DFT results

B7N5P2 in I-4m2 by vdW-DF-cx (remark: doubtful: it includes the strain energy of another functional's geometry) -> formation energy per atom -0.9 eV/atom
Sr3BAsO3 in P63/mmc by PET-OMAD-S+D3(BJ) (machine-learned potential) (remark: without LO-TO splitting) -> highest phonon wavenumber at q = 0 (without LO–TO splitting) 1246 cm⁻¹
ScGaN2 in P4/nmm by MACE-MPA-0+D3(BJ) (machine-learned potential) -> cell volume per atom 11 Å^3/atom
Pt in Fm-3m, +1% biaxial strain in the (110) plane by GFN1-xTB (tight binding) -> E(ε) − E(0) -1.623 meV atom⁻¹, mean in-plane normal stress in the tension-positive convention -0.515 GPa
Hf2Si2SeS in P4mm by r2SCAN+SOC -> cell volume per atom 17 Å^3/atom
Ti3Ir in Cmcm by hybrid DFT (HSE06) -> formation energy per atom -0.7 eV/atom
Mg6CuGa in I4/mmm by SevenNet-0 (machine-learned potential) (remark: without LO-TO splitting) -> highest phonon wavenumber at q = 0 (without LO–TO splitting) 216 cm⁻¹
TlSbF6 in C2/m, biaxially strained by -1% in the (001) plane by DFT (PBEsol) (remark: without LO-TO splitting) -> highest phonon wavenumber at q = 0 (without LO–TO splitting) 614 cm⁻¹
BaSrAlGa3O8 in P3 by r2SCAN+D4 -> highest Γ-point phonon frequency of the simulation cell 891.2 cm⁻¹
NiO in P42/mmc by DFT (PBEsol) -> cell volume per atom 10 Å^3/atom [measured: NiO (Fm-3m): volume 9.12 Å³/atom (diffraction)]
LuAsS2 in Cm by DFT (PBEsol) -> calculated direct gap E_g,dir 1.198 eV
AuBi3O6 in P2/m by DFT (PBEsol) (remark: without LO-TO splitting) -> highest phonon wavenumber at q = 0 (without LO–TO splitting) 595 cm⁻¹
BeMg2ZnTe4 in P-42m by DFT (r2SCAN) -> formation energy per atom -0.7 eV/atom
Co2Ni2GePb in P4mm by DFT (PBEsol) -> net magnetization 0.2 μB/atom
Hf2TiTe6 in R-3 by rVV10 (remark: without LO-TO splitting) -> highest phonon wavenumber at q = 0 (without LO–TO splitting) 203 cm⁻¹
Cs2GeF2Cl4 in I4/mmm by TASK -> electron effective mass 1.14 m0
CuIn3As2Se2 in P-4m2 by DFT (LDA) (remark: doubtful: it includes the strain energy of another functional's geometry) -> formation energy per atom -0.3 eV/atom
CaPbCdO2ICl in Cm by DFT (r2SCAN) -> average distance d_avg from Cl to the 3 nearest atoms 2.774 Å, average distance d_avg from I to the 3 nearest atoms 3.315 Å
3R-MoSSe by r2SCAN+D3(BJ) -> cell volume per atom 19 Å^3/atom
K3RbSr4Bi4 in I4mm by DFT (PBEsol) -> G_VRH 5.81 GPa, Young's modulus (Voigt–Reuss–Hill average) 15.43 GPa, highest Γ-point phonon frequency of the simulation cell 145.3 cm⁻¹, energy relative to the composition-weighted average of RbSrBi and KSrBi in their P4/nmm forms 0.626 meV atom⁻¹, Hill-averaged Poisson ratio 0.327, isotropic aggregate V_P 2.304 km/s
Pd2Co3In3 in P-62m by DFT (PBEsol) -> calculated E_g 0.0 eV
MgCd2Zn2Se5 in I-4m2, constrained to the MgHg2Zn2Se5 lattice by hybrid DFT (HSE06) -> calculated direct gap E_g,dir 1.998 eV
InAl4Sb5 in Imm2, under biaxial strain of +3% in the (001) plane, other dimensions fixed by DFT (PBEsol) (remark: without LO-TO splitting) -> highest phonon wavenumber at q = 0 (without LO–TO splitting) 292 cm⁻¹
W4MoC4 in I4/m by PET-MAD-S 1.6 (machine-learned potential) (remark: without LO-TO splitting) -> highest phonon wavenumber at q = 0 (without LO–TO splitting) 692 cm⁻¹